DFT results

r2SCAN run on monoclinic AlGaO3 in Cm, no. 8, neutral oxygen monovacancy (next to 1 Al and 3 Ga), 30-atom supercell, referenced to the pure elements finished: defect formation enthalpy ΔHf = 5.4 eV
PBE run on ScAlGaN3 in C2/c, (010) surface, 4.6 Å film finished: E_vac − E_VBM = 4.1 eV
MACE-MPA-0 (machine-learned potential) run on GaAs finished: volume per atom = 24 Å³ per atom [observed: volume 22.59 Å³/atom (diffraction)]
PW91 run on monoclinic MoW3Se3S3Te2 in Pm, no. 6 (remark: doubtful: it includes the strain energy of another functional's geometry) finished: formation energy from the elements = -0.5 eV/atom
PBEsol run on NbMo in P2/m, (100) surface, 9.3 Å film finished: specific surface energy = 3.1 J/m²
PBEsol run on BaMn2Sb2 in I4/mmm (remark: not the ground state) finished: lattice constant a = 4.441 Å, c = 12.53 Å [observed: a = 4.397, c = 14.33 Å (tetragonal ThCr2Si2-type, single crystal, 300 K, single-crystal XRD)]
vdW-DF-cx run on rhombohedral WSSe in R3m, no. 160, ultrathin sheet, 1-layer finished: calculated minimum direct energy gap = 1.817 eV [observed: WSSe (alloy, P63/mmc): optical gap 1.77 eV (1 layer, micro-photoluminescence peak)]
PBEsol run on Ru3Co in Imm2, (100) surface, 4.0 Å film finished: net spin moment = 0.5 μB/atom
r2SCAN run on CoNiSi2 in Pmm2, (110) surface, 8.7 Å film finished: electron work function = 5.0 eV
vdW-DF-cx run on InN(11-20), 3.5 Å thick (remark: doubtful: it includes the strain energy of another functional's geometry) finished: specific surface energy = 1.4 J/m²
r2SCAN run on tetragonal Ni2CaP2(100) in I4/mmm, no. 139, 7.7 Å thick finished: electron work function = 3.9 eV
HSE06+D3(BJ) run on rhombohedral Ga5PAs4(11-20) in R3m, no. 160, 8.1 Å thick finished: EA = 3.7 eV
r2SCAN run on AuBe5-type Ni5Zr, substitutional yttrium impurity at the zirconium site, 1/4 substitution (remark: doubtful) finished: DOS near EF (about ±0.4 eV) = 0.915 states/eV per atom, DOS spin polarization near EF = -51.60 %, M_tot per cell = 6.868 μ_B
PBE run on monoclinic Cu2SO5 in C2/m, no. 12 finished: average distance from S to its 4 nearest neighbors = 1.501 Å
r2SCAN run on trigonal SnGe2S3 in P3m1, no. 156, neutral germanium monovacancy (site 2 of 2), 24-atom supercell, referenced to the pure elements (remark: doubtful: it includes the strain energy of another functional's geometry) finished: defect formation enthalpy ΔHf = -0.3 eV
r2SCAN run on romarchite (SnO), neutral tin monovacancy, (001) biaxial strain ε = -0.75%, 32-atom cell, O-rich limit (remark: doubtful: it includes the strain energy of another functional's geometry) finished: defect formation enthalpy ΔHf = -1.0 eV
LDA run on monoclinic Ta2PdS3Se3 in Cm, no. 8, ultrathin sheet, 2-layer stack finished: DOS near EF (about ±0.2 eV) = 0.147 states/eV per atom
LDA run on monoclinic Al2CuAu(001) in P2_1/m, no. 11, 12.6 Å thick finished: electron work function = 4.5 eV
GLLB-SC run on wurtzite ZnTe(10-10) in P6_3mc, no. 186, 11.1 Å thick finished: calculated bandgap energy = 2.8 eV [observed: ZnTe (P63mc): band gap 2.3 eV (nanostructure, micro-photoluminescence of single nanowires at room temperature)]
r2SCAN run on trigonal NbTaVC3 in P3m1, no. 156, substitutional zirconium impurity at the niobium site, 1/4 substitution (remark: doubtful: the cells may differ in a second way, such as a distortion that only some of them made, so their differences needn't come from the stated change) finished: DOS near EF (about ±0.4 eV) = 0.348 states/eV per atom
LDA run on GeSi2N4 in P21/m, (010) surface, 7.4 Å film finished: EA = 5.1 eV
LDA run on InAlPAs in R3m, Se substituting for As, 1 in 7 finished: substitution energy = 0.4 eV
PET-MAD-S 1.6 (machine-learned potential) run on rhombohedral RbCs3Br2I2 in R-3m, no. 166 finished: polycrystalline shear modulus in the Voigt-Reuss-Hill approximation = 5.00 GPa, Hill-averaged Young's modulus = 12.83 GPa, C11 = 16.39 GPa, C12 = 4.73 GPa, C13 = 8.41 GPa, C33 = 12.19 GPa
PBE run on hexagonal Sm in P6_3/mmc, no. 194 finished: DOS near EF (about ±0.2 eV) = 7.020 states/eV per atom, average vF = 0.700 10⁵ m/s, DOS spin polarization near EF = 82.18 %, highest spin magnetic moment among all atomic sites = 5.708 μ_B [observed: Sm (phase not stated): ordered moment 0.15 μB (for Sm, cubic sites, total moment (4f plus conduction), form factor extrapolated to zero angle, neutron diffraction)]